rVV10 run on Au5HCl4 (I4/mmm), same cell size and shape as Au5HBr4 (remark: without LO-TO splitting) finished: highest-frequency Γ mode without LO–TO splitting = 183 cm^-1
DFT (r2SCAN) run on cubic HfO2 (Fm-3m) (remark: without LO-TO splitting) finished: highest-frequency Γ mode without LO–TO splitting = 593 cm^-1; vs experiment: HfO2 (P21/c): highest zone-centre phonon 773 cm⁻¹ (Raman scattering)
PET-OMat-S (machine-learned potential) run on Bi2SSeTe, nanosheet (remark: without LO-TO splitting) finished: highest-frequency Γ mode without LO–TO splitting = 213 cm^-1
PET-OMat-S (machine-learned potential) run on ordered In0.25Al0.75N (P3m1) (remark: without LO-TO splitting) finished: highest-frequency Γ mode without LO–TO splitting = 800 cm^-1
MACE-MPA-0 (machine-learned potential) run on niobium molybdenum nitride NbMoN2 (P-3m1) (remark: without LO-TO splitting) finished: highest-frequency Γ mode without LO–TO splitting = 575 cm^-1
DFT (r2SCAN) run on ordered Hg0.5Zn0.5S0.5Te0.5 (P3m1) (remark: without LO-TO splitting) finished: highest-frequency Γ mode without LO–TO splitting = 290 cm^-1
PET-MAD-S 1.6+D3(BJ) (machine-learned potential) run on 2H-WSe2, -2.25% biaxial strain parallel to (0001) (remark: without LO-TO splitting) finished: highest-frequency Γ mode without LO–TO splitting = 319 cm^-1; vs experiment: unstrained WSe2 (P63/mmc): highest zone-centre phonon 310 cm⁻¹ (resonant Raman scattering)
rigid-ion Morse (force field) run on rutile SnO2, +3.6% biaxial strain parallel to (001) (remark: without LO-TO splitting) finished: highest-frequency Γ mode without LO–TO splitting = 779 cm^-1; vs experiment: unstrained SnO2 (rutile (cassiterite), P42/mnm): highest zone-centre phonon 773 cm⁻¹ (Raman)
PET-OMat-S (machine-learned potential) run on VNCl (Cmmm) (remark: without LO-TO splitting) finished: highest-frequency Γ mode without LO–TO splitting = 763 cm^-1
DFT-PBEsol run on calcium bismuth chloride Ca3BiCl3 (Pm-3m) (remark: without LO-TO splitting) finished: highest-frequency Γ mode without LO–TO splitting = 257 cm^-1
DFT-PBE run on 2H-Au, +1.6% biaxial strain parallel to (11-20), zero out-of-plane strain (remark: without LO-TO splitting) finished: highest-frequency Γ mode without LO–TO splitting = 117 cm^-1
DFT-PBE run on silver iodide AgI (Fm-3m) (remark: without LO-TO splitting) finished: highest-frequency Γ mode without LO–TO splitting = 49 cm^-1; vs experiment: AgI (P63mc): highest zone-centre phonon 112 cm⁻¹ (nanostructure, Raman scattering)
PBE+D3(BJ) run on ordered GaTe0.25Se0.5S0.25 (P3m1) (remark: without LO-TO splitting) finished: highest-frequency Γ mode without LO–TO splitting = 317 cm^-1
DFT-PBEsol run on CsCl-type RuSi (Pm-3m) (remark: without LO-TO splitting) finished: highest-frequency Γ mode without LO–TO splitting = 236 cm^-1
DFT (LDA) run on Y3C2Br (P-3m1), -1.5% biaxial strain parallel to (0001) (remark: without LO-TO splitting) finished: highest-frequency Γ mode without LO–TO splitting = 560 cm^-1
MACE-MPA-0 (machine-learned potential) run on La-Pd compound LaPd3 (Pm-3m), same cell size and shape as ScPd3 (remark: without LO-TO splitting) finished: highest-frequency Γ mode without LO–TO splitting = 198 cm^-1
PET-MAD-S 1.6 (machine-learned potential) run on Ti9Nb (P-6m2) (remark: without LO-TO splitting) finished: highest-frequency Γ mode without LO–TO splitting = 222 cm^-1
MACE-MPA-0 (machine-learned potential) run on gallium sulfide Ga2S3 (R-3c) (remark: without LO-TO splitting) finished: highest-frequency Γ mode without LO–TO splitting = 325 cm^-1; vs experiment: Ga2S3 (Cc): highest zone-centre phonon 407 cm⁻¹ (powder, Raman scattering)
PET-OMat-S (machine-learned potential) run on tetragonal SrC2 (remark: without LO-TO splitting) finished: highest-frequency Γ mode without LO–TO splitting = 1851 cm^-1; vs experiment: highest zone-centre phonon 1847 cm⁻¹ (powder, Raman)
PET-MAD-S 1.6 (machine-learned potential) run on Sc3InN4 (P4/mmm) (remark: without LO-TO splitting) finished: highest-frequency Γ mode without LO–TO splitting = 623 cm^-1
PET-OMat-S (machine-learned potential) run on rutile NbO2 (remark: without LO-TO splitting) finished: highest-frequency Γ mode without LO–TO splitting = 679 cm^-1
PET-OMat-S (machine-learned potential) run on copper molybdenum nitride CuMoN2 (P63/mmc) (remark: without LO-TO splitting) finished: highest-frequency Γ mode without LO–TO splitting = 596 cm^-1
PBE+D3(BJ) run on HfSnS4 (P-3m1) (remark: without LO-TO splitting) finished: highest-frequency Γ mode without LO–TO splitting = 356 cm^-1
SCAN run on rock-salt NbC (Fm-3m) (remark: without LO-TO splitting) finished: highest-frequency Γ mode without LO–TO splitting = 507 cm^-1; vs experiment: zone-centre TO phonon 17 THz, or 567 cm⁻¹ (zone-centre optical mode, TO and LO not distinguished)
MACE-MPA-0 (machine-learned potential) run on tungsten telluride WTe2, nanosheet, in-plane εxx = εyy = +2% (remark: without LO-TO splitting) finished: highest-frequency Γ mode without LO–TO splitting = 229 cm^-1
SevenNet-l3i5+D3(BJ) (machine-learned potential) run on lithium silver hydride Li3AgH4 (R-3m) (remark: without LO-TO splitting) finished: highest-frequency Γ mode without LO–TO splitting = 1188 cm^-1
DFT-PBEsol run on ordered Cd0.5Zn0.5Se0.5Te0.5 (P3m1), +1% biaxial strain parallel to (0001), zero out-of-plane strain (remark: without LO-TO splitting) finished: highest-frequency Γ mode without LO–TO splitting = 180 cm^-1
DFT (r2SCAN) run on thallium iodide TlI, nanosheet, in-plane εxx = εyy = +2% (remark: without LO-TO splitting) finished: highest-frequency Γ mode without LO–TO splitting = 92 cm^-1
DFT-PBEsol run on In2PAs (P-4m2) (remark: without LO-TO splitting) finished: highest-frequency Γ mode without LO–TO splitting = 299 cm^-1
MACE-MPA-0 (machine-learned potential) run on chromium oxide Cr4O5 (Cmcm) (remark: without LO-TO splitting) finished: highest-frequency Γ mode without LO–TO splitting = 518 cm^-1
PET-OMAD-S (machine-learned potential) run on Li3PS4 (I-42m) (remark: without LO-TO splitting) finished: highest-frequency Γ mode without LO–TO splitting = 531 cm^-1
MACE-MPA-0 (machine-learned potential) run on strontium niobium ruthenium oxide Sr3NbRu2O9 (Cmmm) (remark: without LO-TO splitting) finished: highest-frequency Γ mode without LO–TO splitting = 694 cm^-1